1. 2H-tungsten diselenide: LDA hole conductivity effective mass (directional harmonic mean) 0.834 mₑ [expt.: WSe2 (monolayer, P63/mmc): hole mass 0.45 m_e (monolayer, temperature dependence of Shubnikov-de Haas oscillation amplitude)]
2. K2PtS2 (Immm, orthorhombic): GGA-PBEsol (remark: doubtful) hole conductivity effective mass (directional harmonic mean) 1.368 mₑ
3. Al2LaSbO6 (P4/mmm, tetragonal), superlattice period 2 + 2: GGA-PBEsol (remark: doubtful) hole conductivity effective mass (directional harmonic mean) 1.196 mₑ
4. Mg2STe (R3m): PBEsol+D3 (remark: doubtful) hole conductivity effective mass (directional harmonic mean) 0.426 mₑ
5. ordered In0.75Ga0.25Te0.5S0.5 (P3m1, trigonal): LDA (remark: doubtful: the gap is so narrow that the bands may be inverted) hole conductivity effective mass (directional harmonic mean) 0.372 mₑ
6. KGeSb (P6_3mc, hexagonal): r²SCAN hole conductivity effective mass (directional harmonic mean) 0.288 mₑ, Hill shear modulus 18.70 GPa, Young's modulus (Voigt–Reuss–Hill average) 46.13 GPa, c11 61.62 GPa, c12 17.64 GPa, c13 14.71 GPa
7. ScYInGaN4 (R-3m), 2 + 2 superlattice: GGA-PBEsol hole conductivity effective mass (directional harmonic mean) 0.509 mₑ
8. ordered Sn0.5Ge0.5Te0.25S0.25Se0.5 (Pm, monoclinic), superlattice period 2 + 2: MS2 (remark: doubtful: the gap is so narrow that the bands may be inverted) hole conductivity effective mass (directional harmonic mean) 0.341 mₑ
9. ScInGa2O6 (P-3m1, trigonal), superlattice period 1 + 1: WC hole conductivity effective mass (directional harmonic mean) 2.177 mₑ
10. ordered Cd0.25Mg0.25Zn0.5Se0.5S0.5 (P-42m, tetragonal), superlattice period 2 + 2: GGA-PBE hole conductivity effective mass (directional harmonic mean) 0.374 mₑ
11. calcite-type gallium borate: GGA-PBE (remark: doubtful) hole conductivity effective mass (directional harmonic mean) 1.433 mₑ
12. ordered Mg0.5Zn0.5PbTe2 (Cm, monoclinic): GGA-PBE hole conductivity effective mass (directional harmonic mean) 0.678 mₑ
13. ordered Sn0.5Ge0.5Se0.5S0.5 (Pm, monoclinic): rVV10 hole conductivity effective mass (directional harmonic mean) 0.421 mₑ
14. MgZnSe2 (Pmc21), 1 + 1 superlattice: r²SCAN hole conductivity effective mass (directional harmonic mean) 0.455 mₑ
15. Ag2AlInTe4 (I-4), 1 + 1 superlattice: r²SCAN hole conductivity effective mass (directional harmonic mean) 0.259 mₑ
16. LiGaSeS (P2/m, monoclinic), superlattice period 1 + 1: PBE+D3 hole conductivity effective mass (directional harmonic mean) 0.438 mₑ